* Ti2PdZn in P4/mmm, on the lattice of Mn2PdZn: GGA-PBEsol N(E) within ~0.4 eV of E_F 0.968 states/eV per atom
* InGaAsSb in Pmm2, -1.5% biaxial strain in the (010) plane: PBEsol+D3(BJ) V/N 26.9 Å3/atom
* CuGeLaV in Pnma, #62: GGA-PBE ΔE_f -0.09 eV per atom
* auricupride (AuCu3): GGA-PBE compression modulus 140 GPa; vs experiment: bulk modulus = 152 GPa
* 1T-HfSe2 in P-3m1: HSE03 theoretical E_g 0.87 eV; vs experiment: band gap = 1.13 eV (1T octahedral layered)
* Hf2ZrSe5Te in Cm, -3% biaxial strain in the (100) plane: optB88-vdW V/N 26.0 Å3/atom
* Mg2P4SiSn in I-4, #82: SevenNet-0 (machine-learned potential) V/N 23.4 Å3/atom
* CoNiSi4 in P4/mmm, #123: r²SCAN V/N 12.6 Å3/atom
* GaTe, freestanding sheet: PBE+D3(BJ) theoretical E_g 1.53 eV
* Co2IrNiSi8 in P4/mmm, #123, under 4 GPa: GGA-PBEsol N(E) within ~0.4 eV of E_F 0.284 states/eV per atom
* CoNiAl2 in Cmmm: GGA-PBE ΔE_f -0.56 eV per atom
* AlIn2N3 in P-3m1, #164: PET-OMAD-S (machine-learned potential) compression modulus 189 GPa
* α-B3BiO6 in C2, #5: GGA-PBE (remark: without LO-TO splitting) maximum zone-center phonon frequency (no LO-TO splitting) 1440 cm⁻¹; vs experiment: highest zone-centre phonon = 1484 cm⁻¹ (single crystal, 300 K, polarized infrared reflectivity)
* BiGe2Nb2Sb in P4mm, #99, biaxial ε_∥ = -1.6%, (100) plane: PET-MAD-S 1.6 (machine-learned potential) strain energy 6.400 meV/atom, ⟨σ_∥⟩ (tension positive) -3.362 GPa
* Sn2V in P6222, #180: GGA-PBEsol N(E) within ~0.2 eV of E_F 0.706 states/eV per atom, degree of spin polarisation around E_F 29.32 %, maximum atom-resolved spin moment 0.509 μ_B
* Na2CoSnO4 in C2/m: PBEsol+U maximum atom-resolved spin moment 2.759 μ_B
* YAl3O6 in R3, +2.4% uniaxial strain along [0001], other dimensions held: GGA-PBEsol strain energy 4.870 meV/atom, stress along the uniaxial loading direction (positive for tension) 7.132 GPa
* ZrGeO4 in Pmn21, +3% biaxial strain in the (100) plane: r²SCAN electron effective mass 0.39 m₀
* Cs2SnBr4Cl2 in I4/mmm: GGA-PBEsol elastic stiffness c33 16.92 GPa, elastic stiffness c44 7.40 GPa, Voigt-Reuss-Hill Poisson ratio ν_VRH 0.263, speed of sound (longitudinal, polycrystalline) 2.122 km/s, v_t (polycrystal) 1.204 km/s, Debye temperature derived from elastic moduli 123.2 K
* Ba2FeNbO6 in P4/mmm, +3.6% uniaxial strain along [001]: AM05+U (remark: not the ground state) magnetic moment per atom 0.50 μB/atom
* CuAu-ordered GaInSb2 in P-4m2, #115, uniaxial strain ∥ [110]: -2%: PET-OMat-S (machine-learned potential) softest optical mode frequency at q = 0 (negative if unstable) 40.48 cm⁻¹
* Al5Co2Cu2Ni in P4mm, #99, biaxial ε_∥ = -1.5%, (001) plane: GGA-PBEsol N(E) within ~0.2 eV of E_F 0.356 states/eV per atom, maximum atom-resolved spin moment 0.375 μ_B, strain energy 3.175 meV/atom, ⟨σ_∥⟩ (tension positive) -3.261 GPa
* O2W, freestanding sheet: GGA-PBE softest optical mode frequency at q = 0 (negative if unstable) 472.4 cm⁻¹
* stannite-type Cu2FeSe4Sn, biaxial ε_∥ = +1%, (001) plane: r²SCAN magnetic moment per atom 0.00 μB/atom
* MoO12W3 in I4mm, #107: GGA-PBEsol lattice parameter along the a axis 7.524 Å, lattice constant c 7.877 Å, density 6.252 g/cm3, average nearest-neighbor distance ⟨d_NN⟩ 1.826 Å, minimum first-shell coordination distance d_min of W 1.753 Å, maximum first-shell bond length around tungsten 1.904 Å
* AlGaInN3 in Imm2, #44, at the lattice parameters of ScInAlN3: DFT-LDA (remark: doubtful) directional harmonic mean hole mass ⟨1/m_h*⟩⁻¹ 0.542 m₀
* Ge6Si5Sn in P3m1, #156: HSE theoretical minimum vertical band gap 0.342 eV
* HfO6Pb2Zr in Fm-3m, #225, at the lattice parameters of Pb2ZrTiO6: GGA-PBE electron effective mass 0.25 m₀
* alpha-Ti in P63/mmc, #194, uniaxial strain ∥ [0001]: +0.75%: GGA-PBE softest optical mode frequency at q = 0 (negative if unstable) 130.6 cm⁻¹
* TiVO4 in Cmmm, +1% uniaxial strain along [001]: r²SCAN theoretical E_g 0.00 eV
* Li6ZnS4 in P63mc: GGA-PBEsol compression modulus 41 GPa
* NiPt6Si in P4/mmm, #123: MACE-MPA-0 (machine-learned potential) V/N 14.7 Å3/atom